Simulation summary

Al3In2Sb5(100) slab (#44), 8.9 Å slab / SCAN+rVV10 / computed smallest direct gap 1.011 eV
BiNa2Fr(100) slab (#59), 8.2 Å slab / HSE06 (remark: doubtful: the gap is so narrow that the bands may be crossed or inverted) / computed smallest direct gap 0.180 eV
MgCN2(010) slab (#62), 8.1 Å slab / HSE06 / computed smallest direct gap 4.647 eV
In3P2As (#9) / MVS / computed smallest direct gap 1.666 eV
Ga2AlBAs4 (Cm), (010) surface, 5.7 Å film / HSE06 / computed smallest direct gap 0.680 eV
Zn2Ag2TeO6(010) slab (#12), 9.2 Å slab / r2SCAN+D3(BJ) / computed smallest direct gap 1.382 eV
BiSF (Pnma), sheet, 3 layers / HISS+SOC / computed smallest direct gap 2.450 eV / hole mass (harmonic mean over directions) 3.840 m_e
NbLiO2(11-20) slab (#160), 10.1 Å slab / LDA / computed smallest direct gap 0.247 eV
FrTlCl3 (Fm-3m) / HISS / computed smallest direct gap 2.999 eV / hole mass (harmonic mean over directions) 0.553 m_e
KRb2As(0001) slab (#194), 10.7 Å slab / HSE12s / computed smallest direct gap 0.602 eV
GeS2(100) slab (#43), 6.4 Å slab / HSE06 / computed smallest direct gap 2.346 eV
CaF2 (Fm-3m), (311) surface, 4.9 Å film / r2SCAN / computed smallest direct gap 6.040 eV; vs experiment: bulk CaF2 (Fm-3m): smallest direct gap = 12.1 eV (far-UV reflectance)
trirutile Bi2MgO6(001) slab, 14.7 Å slab / HISS+SOC / computed smallest direct gap 2.554 eV; vs experiment: bulk Bi2MgO6 (trirutile, P42/mnm): band gap = 1.61 eV
Ga2SSeTe(010) slab (#9), 10.3 Å slab / PBEsol / computed smallest direct gap 0.922 eV
CuTlS (#129), ultrathin sheet, 1-layer slab / r2SCAN+rVV10 / computed smallest direct gap 1.043 eV
Cd4MgSe5, (010)-oriented film, approximately 9 Å thick, {110} in cubic notation, with sulfur replacing the outermost selenium / HSE06 / computed smallest direct gap 2.611 eV